{"compound": "Ge3Mo4N3", "space_group": "P63/mcm", "method": "r²SCAN", "ρ [g/cm³]": 8.13, "cohesive energy per atom [eV/atom]": 4.98, "DOS at the Fermi level [per eV per atom]": 0.452}
{"compound": "monoclinic Cs2GaAlTi2O8", "space_group": "No. 4", "system": "(100)-oriented surface", "method": "r²SCAN", "γ_surf [J m⁻²]": 0.47}
{"compound": "monoclinic CuGeO3", "space_group": "No. 12", "experiment": "CuGeO3 (Pmma): bulk modulus = 40 GPa (energy-dispersive synchrotron X-ray diffraction)", "method": "r2SCAN+U+rVV10", "B0 [GPa]": 80}
{"compound": "monoclinic SnIr3Te5", "space_group": "No. 10", "method": "r²SCAN", "magnetic moment [μB per atom]": 0.00}